Computed values

At the BLYP level, Ag1 Au4 In1 (P-6m2) shows a computed band gap of 0.00 eV.
According to PBE, MoAs (molybdenum monoarsenide) (P6_3/mmc) (on the lattice of MoP) has a computed band gap of 0.00 eV.
At the LDA level, sudburyite (palladium monoantimonide) (P6_3/mmc) shows a computed band gap of 0.00 eV. When it is measured, the band gap is 0 eV (B8_1, a metal, no gap).
According to WC, Fe1 Hf2 Nb1 O8 (Cmm2) has a computed band gap of 0.60 eV.
At the r²SCAN level, a 2D slab of Cu2WS4 (copper tungsten sulfide) (+4% biaxial strain in its plane) shows a computed band gap of 1.64 eV.
At the HSE06@PBE level, ordered In0.75Ga0.25Se (P3m1) (-2% biaxial strain in the (0001) plane) shows a computed band gap of 1.36 eV.
According to HSE06, Al2 In1 P3 (P3m1) (+3.6% shear strain between [0001] and [1-100]) has a computed band gap of 1.90 eV.
At the WC level, Ag1 In1 Ni2 (F-43m) shows a computed band gap of 0.00 eV.
According to HSE06@PBE, HfPtS4 (P2/m) (-0.8% uniaxial strain along [001]) has a computed band gap of 1.27 eV.
According to GW (G₀W₀@PBE), Br1 C2 Sc3 (P-3m1) has a computed band gap of 0.96 eV.
At the GW (G₀W₀@PBE) level, wurtzite magnesium telluride shows a computed band gap of 3.71 eV. As measured, it has a band gap of 3.49 eV (β, wurtzite, direct).
According to PBEsol+D3(BJ)+SOC, ordered ZnS0.75Se0.25 (P3m1) (+1.5% biaxial strain in the (11-20) plane) has a computed band gap of 1.27 eV.
At the PBE level, Cu1 K1 N2 Te1 (P-4m2) shows a computed band gap of 0.00 eV.
According to LDA, a sheet of NiPS3 (remark: not the ground state) has a computed band gap of 0.00 eV.
At the PBE0@PBE level, Ge4 S1 Se2 Te1 (Pm) (+2.4% uniaxial strain along [100]) (remark: doubtful: the k-points may have missed a band edge, or a crossing of bands) shows a computed band gap of 1.76 eV.
At the PBEsol level, ordered Sn0.25Ge0.75C (P3m1) (on the lattice of SnSi3C4) shows a computed band gap of 1.48 eV.
At the RPBE level, Ge1 Se3 Sn2 (P-3m1) (+4.5% shear strain between [11-20] and [0001]) shows a computed band gap of 0.00 eV.
According to HSE06@PBE, AgNCO (R3m) (on the lattice of NaNCO) has a computed band gap of 3.23 eV.
At the r2SCAN+D3(BJ) level, WMo3S6Se2 (Pmm2) (+1.2% shear strain between [100] and [001]) shows a computed band gap of 0.94 eV.
According to PBE, cubic calcium ruthenium trioxide (on the lattice of SrRuO3) has a computed band gap of 0.00 eV. Experimentally, unstrained CaRuO3 (Pnma) has a band gap of 0 eV (a metal, no gap).
At the r²SCAN level, a 2D slab of CsF (caesium fluoride) (on the lattice of TlF) (remark: doubtful) shows a computed band gap of 4.06 eV.
At the SCAN level, ordered Hf0.5Zr0.5O2 (P-4m2) shows a computed band gap of 4.80 eV.
At the r²SCAN level, cubic dicopper telluride shows a computed band gap of 0.29 eV. Experimentally, Cu2Te (phase not stated) has an optical gap of 1.04 eV (approximate, optical).
At the PBE level, ordered Ge0.25Si0.75 (P-4m2) shows a computed band gap of 0.49 eV.